{"compound": "Ag1 As1 Li2 S4", "space_group": "I4̄2m", "method": "r²SCAN", "density [g cm⁻³]": 3.247, "average distance from each atom to its closest neighbor [angstrom]": 2.286, "lattice parameter a [angstrom]": 5.642, "c-axis length [angstrom]": 10.44, "average nearest-neighbor distance at the 8-coordinate Ag site [angstrom]": 3.211}
{"compound": "Zn2SeTe", "space_group": "Pmn21", "method": "r²SCAN", "density [g cm⁻³]": 5.483, "average distance from each atom to its closest neighbor [angstrom]": 2.499, "lattice parameter a [angstrom]": 4.176, "b-axis length [angstrom]": 8.348, "c-axis length [angstrom]": 5.861, "average nearest-neighbor distance at the 4-coordinate Zn site [angstrom]": 2.553}
{"compound": "ordered In₀.₇₅Ga₀.₂₅", "space_group": "Pm3̄m", "method": "r²SCAN", "density [g cm⁻³]": 7.140, "average distance from each atom to its closest neighbor [angstrom]": 3.241, "lattice parameter a [angstrom]": 4.584, "average nearest-neighbor distance at the 12-coordinate Ga site [angstrom]": 3.241}
{"compound": "CaLa2ZrO6", "space_group": "R3", "method": "GGA-PBEsol", "density [g cm⁻³]": 5.696, "average distance from each atom to its closest neighbor [angstrom]": 2.172, "lattice parameter a [angstrom]": 5.893, "c-axis length [angstrom]": 14.69, "average nearest-neighbor distance at the 6-coordinate Ca site [angstrom]": 2.321}
{"compound": "Ag5 Au1 In2", "space_group": "I4/mmm", "method": "r²SCAN", "density [g cm⁻³]": 10.92, "average distance from each atom to its closest neighbor [angstrom]": 2.915, "lattice parameter a [angstrom]": 5.830, "c-axis length [angstrom]": 8.642, "average nearest-neighbor distance at the 12-coordinate Ag site [angstrom]": 2.962}
{"compound": "F1 Pr1 Se1", "space_group": "P4/nmm", "experimental value": "a = 4.053, c = 7.13 Å (X-ray diffraction)", "method": "GGA-PBEsol", "density [g cm⁻³]": 7.015, "average distance from each atom to its closest neighbor [angstrom]": 2.678, "lattice parameter a [angstrom]": 3.987, "c-axis length [angstrom]": 7.115, "average nearest-neighbor distance at the 13-coordinate Se site [angstrom]": 3.217}
{"compound": "Al2 Ga1 In1 P4", "space_group": "P4̄m2", "method": "r²SCAN", "density [g cm⁻³]": 3.471, "average distance from each atom to its closest neighbor [angstrom]": 2.395, "lattice parameter a [angstrom]": 3.939, "c-axis length [angstrom]": 11.17, "average nearest-neighbor distance at the 4-coordinate P site [angstrom]": 2.416}
{"compound": "In4Ga3Sb3As4", "space_group": "R3m", "method": "r²SCAN", "density [g cm⁻³]": 5.499, "average distance from each atom to its closest neighbor [angstrom]": 2.600, "lattice parameter a [angstrom]": 4.327, "c-axis length [angstrom]": 74.51, "average nearest-neighbor distance at the 4-coordinate Sb site [angstrom]": 2.729}
{"compound": "MgLuPt2Al2", "space_group": "P-3m1", "method": "r²SCAN", "density [g cm⁻³]": 10.16, "average distance from each atom to its closest neighbor [angstrom]": 2.675, "lattice parameter a [angstrom]": 4.389, "c-axis length [angstrom]": 6.305, "average nearest-neighbor distance at the 14-coordinate Lu site [angstrom]": 3.117}
{"compound": "Au1 Nb2 Pt1", "space_group": "P4/mmm", "method": "r²SCAN", "density [g cm⁻³]": 14.36, "average distance from each atom to its closest neighbor [angstrom]": 2.826, "lattice parameter a [angstrom]": 3.997, "c-axis length [angstrom]": 4.183, "average nearest-neighbor distance at the 12-coordinate Au site [angstrom]": 2.871}
{"compound": "Al5 Ta3", "space_group": "Pmmm", "method": "r²SCAN", "density [g cm⁻³]": 8.734, "average distance from each atom to its closest neighbor [angstrom]": 2.758, "lattice parameter a [angstrom]": 3.855, "b-axis length [angstrom]": 4.052, "c-axis length [angstrom]": 8.248, "average nearest-neighbor distance at the 12-coordinate Ta site [angstrom]": 2.846}
{"compound": "Nb3Ru4Mo", "space_group": "P4/mmm", "method": "r²SCAN", "density [g cm⁻³]": 10.39, "average distance from each atom to its closest neighbor [angstrom]": 2.711, "lattice parameter a [angstrom]": 3.249, "c-axis length [angstrom]": 11.79, "first-shell ⟨d⟩ at the Ru site [angstrom]": 2.839}
{"compound": "Al1 Ba2 Ga3 Te8", "space_group": "P4̄2m", "method": "HSE", "density [g cm⁻³]": 5.097, "average distance from each atom to its closest neighbor [angstrom]": 2.778, "lattice parameter a [angstrom]": 8.593, "c-axis length [angstrom]": 6.758, "mean bond length at the Al site for 4-fold coordination [angstrom]": 2.633, "mean bond length at the Ga site for 4-fold coordination [angstrom]": 2.641}
{"compound": "Sc2AlN3", "space_group": "Pmmm", "method": "GGA-PBEsol", "density [g cm⁻³]": 4.248, "average distance from each atom to its closest neighbor [angstrom]": 2.146, "lattice parameter a [angstrom]": 3.071, "b-axis length [angstrom]": 4.393, "c-axis length [angstrom]": 9.210, "average nearest-neighbor distance at the 6-coordinate Al site [angstrom]": 2.152}
{"compound": "Bi4 Cl1 I3 Se4", "space_group": "Cm", "method": "r2SCAN+D3(BJ)", "density [g cm⁻³]": 6.394, "average distance from each atom to its closest neighbor [angstrom]": 2.950, "lattice parameter a [angstrom]": 27.85, "b-axis length [angstrom]": 4.189, "c-axis length [angstrom]": 7.229, "angle between the a and c axes of the conventional cell [°]": 105.0}
{"compound": "Nb1 Ni4", "space_group": "I4/m", "method": "r²SCAN", "density [g cm⁻³]": 9.260, "average distance from each atom to its closest neighbor [angstrom]": 2.497, "lattice parameter a [angstrom]": 5.751, "c-axis length [angstrom]": 3.554, "average nearest-neighbor distance at the 12-coordinate Nb site [angstrom]": 2.568}
{"compound": "Cd3 In1 Rh2", "space_group": "Fmmm", "method": "r²SCAN", "density [g cm⁻³]": 8.766, "average distance from each atom to its closest neighbor [angstrom]": 2.720, "lattice parameter a [angstrom]": 6.030, "b-axis length [angstrom]": 8.989, "c-axis length [angstrom]": 9.197, "mean bond length at the In site for 4-fold coordination [angstrom]": 2.706}
{"compound": "Ag1 In1 Zr1", "space_group": "P6₃/mmc", "method": "r²SCAN", "density [g cm⁻³]": 8.509, "average distance from each atom to its closest neighbor [angstrom]": 2.873, "lattice parameter a [angstrom]": 4.757, "c-axis length [angstrom]": 6.251, "average nearest-neighbor distance at the 11-coordinate In site [angstrom]": 3.041}
{"compound": "W1 Zr5", "space_group": "C2/m", "method": "r²SCAN", "density [g cm⁻³]": 8.094, "average distance from each atom to its closest neighbor [angstrom]": 2.892, "lattice parameter a [angstrom]": 11.14, "b-axis length [angstrom]": 3.430, "c-axis length [angstrom]": 7.328, "angle between the a and c axes of the conventional cell [°]": 110.3}
{"compound": "ZnO", "space_group": "F-43m", "experimental value": "a = 4.47 Å (zinc-blende); ZnO (zincite, P63mc): density 5.6 g/cm³ (synthetic)", "method": "GGA-PBEsol", "density [g cm⁻³]": 5.743, "average distance from each atom to its closest neighbor [angstrom]": 1.970, "lattice parameter a [angstrom]": 4.549, "average nearest-neighbor distance at the 4-coordinate Zn site [angstrom]": 1.970}
{"compound": "Ge1 Pb2 Se1 Te2", "space_group": "Imm2", "method": "r²SCAN", "density [g cm⁻³]": 7.315, "average distance from each atom to its closest neighbor [angstrom]": 2.947, "lattice parameter a [angstrom]": 4.367, "b-axis length [angstrom]": 6.223, "c-axis length [angstrom]": 13.72, "average nearest-neighbor distance at the 6-coordinate Ge site [angstrom]": 3.049}
{"compound": "Ag1 Ca3 Sr1", "space_group": "Pm3̄m", "method": "r²SCAN", "density [g cm⁻³]": 2.535, "average distance from each atom to its closest neighbor [angstrom]": 3.202, "lattice parameter a [angstrom]": 5.913, "average nearest-neighbor distance at the 6-coordinate Ag site [angstrom]": 2.957}
{"compound": "Al3 Cd3 O2 S1 Sb3", "space_group": "Cm", "method": "r²SCAN", "density [g cm⁻³]": 4.899, "average distance from each atom to its closest neighbor [angstrom]": 2.212, "lattice parameter a [angstrom]": 7.174, "b-axis length [angstrom]": 12.45, "c-axis length [angstrom]": 6.846, "angle between the a and c axes of the conventional cell [°]": 110.0}
{"compound": "Ag1 Au2 Na1 Se2", "space_group": "C2/m", "method": "r²SCAN", "density [g cm⁻³]": 7.090, "average distance from each atom to its closest neighbor [angstrom]": 2.544, "lattice parameter a [angstrom]": 9.082, "b-axis length [angstrom]": 7.249, "c-axis length [angstrom]": 4.889, "angle between the a and c axes of the conventional cell [°]": 96.51}